{"formula": "SnSeTe", "sg": "P3m1", "xc": "r2SCAN+rVV10", "density of states within about 0.2 eV of the Fermi energy [states/eV per atom]": 0.490, "average Fermi velocity [10⁵ m/s]": 6.967}
{"formula": "molybdenum phosphide", "sg": "P-6m2", "xc": "DFT-LDA", "volume per atom [Å³/atom]": 14, "experiment": "volume 14.35 Å³/atom (diffraction)"}
{"formula": "SnZnNiCo", "sg": "P4mm", "case": "under biaxial strain of -2.4% in the (001) plane", "xc": "GGA-PBEsol", "density of states within about 0.2 eV of the Fermi energy [states/eV per atom]": 0.599, "spin polarization near the Fermi level [%]": -5.10, "max. atomic spin moment m_s [μ_B]": 0.632}
{"formula": "PbGeSiS₆", "sg": "P2", "xc": "GGA-PBE", "calculated direct band gap [eV]": 0.244}
{"formula": "cobalt fluoride", "sg": "P4₂/mnm", "case": "same cell size and shape as MnF₂", "xc": "r2SCANh", "calculated band gap [eV]": 3.9}
{"formula": "TlAg₂Se₂", "sg": "I4/mmm", "xc": "TPSS", "density of states within about 0.2 eV of the Fermi energy [states/eV per atom]": 0.700}
{"formula": "mercury chromium sulfide", "sg": "Fd-3m", "xc": "GGA-PBEsol", "magnetic moment per atom [μB/atom]": 0.9, "experiment": "saturation moment per atom 0.757 μB (spinel, 4 K)"}
{"formula": "Co₂Fe₂BC", "sg": "Pm", "xc": "PET-OMat-S (machine-learned potential)", "volume per atom [Å³/atom]": 10}